Computed values

Task: estimate the r2SCAN meta-GGA result for Hf₁₆Ni₃₁InAl₁₆ (I4̄m2, #119).
Answer: volume per atom 14.0 Å^3/atom

Q: What does r2SCAN meta-GGA give for La₂NiGa₂ (Cmcm, #63)?
A: The volume per atom is 23.3 Å^3/atom.

Task: estimate the r2SCAN meta-GGA result for Ba₂NbVRe₂O₁₄ (R3, #146).
Answer: volume per atom 15.1 Å^3/atom

Task: estimate the HSE06 hybrid DFT result for Sc2GeO5 (Pnma).
Answer: volume per atom 10.7 Å^3/atom
In experiments on Sc2GeO5 (C2/c), the volume is 12.69 Å³/atom (diffraction).

Q: What does r2SCAN meta-GGA give for MnFeRh₂ (Fm3̄m, #225)?
A: The volume per atom is 13.8 Å^3/atom.

Q: What does r2SCAN meta-GGA give for Ta₂VN₃ (P6̄2m, #189)?
A: The volume per atom is 10.8 Å^3/atom.

Q: What does r2SCAN meta-GGA give for KHf₂ZrC₂O₂ (R3̄m, #166)?
A: The volume per atom is 13.5 Å^3/atom.

Q: What does r2SCAN meta-GGA give for Zr₁₆C₈Te₇I (P6̄m2, #187)?
A: The volume per atom is 18.3 Å^3/atom.